Formula, Symmetry, Case, Functional, Remark, Result, lab value
orthorhombic TiWCoAl3, "Amm2, #38", -, PBE, doubtful: it includes the strain energy of another functional's geometry, ΔH_f -0.22 eV per atom, -
wurtzite MgO, "P63mc, #186", -, PET-MAD-S 1.6 (machine-learned potential), -, isotropic shear modulus μ (Hill approximation) 44.08 GPa; VRH Young's modulus 117.2 GPa; E − E_rocksalt 113.6 meV/atom, "MgO (Fm-3m): Young's modulus 303.4 GPa (ceramic); MgO (periclase, Fm-3m): shear modulus 131 GPa (298 K, VRH aggregate from single-crystal moduli)"
hexagonal Na3Sb, "P63/mmc, #194", "(0001) biaxial strain, ε = +0.75%", PBEsol, -, out-of-plane strain ε_⊥ for the (0001) orientation -0.136 %, -
Tl2PbSnI6, P4/mmm, -, PBEsol+D3(BJ), -, calculated min. direct gap 0.707 eV, -
Ba2RuTaO6, P4/mmm, -, LDA, -, volume per atom 12.8 Å³/atom, -
alpha-MnTe, P63/mmc, -, PBE, -, volume per atom 23.2 Å³/atom, volume 24.89 Å³/atom (diffraction)
orthorhombic SnWO5, "Pmn21, #31", "under biaxial strain of -4.5% in the (010) plane, other dimensions fixed", PET-OMat-S (machine-learned potential), doubtful, "strain-induced change in total energy 84.00 meV/atom; average in-plane normal stress (+ tensile, − compressive) -22.80 GPa", -
fluorite CdF2, "Fm-3m, #225", -, r²SCAN+D3(BJ), -, calculated band gap 3.82 eV, "band gap 7.8 eV (an indirect gap, at an unstated temperature)"
Ti2SiGe, P-6m2, -1% biaxial strain in the (11-20) plane, LDA, doubtful, density of states within about 0.2 eV of the Fermi energy 0.468 states/eV per atom, -
Tl5CrF9, Pmc21, -, PBE+U, -, ΔH_f -2.30 eV per atom, -
monoclinic In6GaAlN8, "Pm, #6", "(001) biaxial strain, ε = -1%", SevenNet-l3i5+D3(BJ) (machine-learned potential), -, "strain-induced change in total energy 2.461 meV/atom; average in-plane normal stress (+ tensile, − compressive) -2.750 GPa", -
rh-In2O3, -, "(0001) biaxial strain, ε = +3.6%", PW91, doubtful, m_h* (harmonic average over directions) 2.567 m_e, -
Bi2Zn, I4/mmm, -, r²SCAN+rVV10, doubtful, average electron speed at the Fermi level 11.59 10⁵ m/s, -
triclinic CuMnO2, "P-1, #2", under 5 GPa pressure, HSE06, -, calculated band gap 2.09 eV, -
tetragonal WMo5, "P4/mmm, #123", under uniaxial strain of -0.8% in the [001] direction, r²SCAN, -, density of states within about 0.2 eV of the Fermi energy 0.485 states/eV per atom, -
BeZn3Te4, R3m, -, r²SCAN, -, conduction-band effective mass 0.14 m_e, -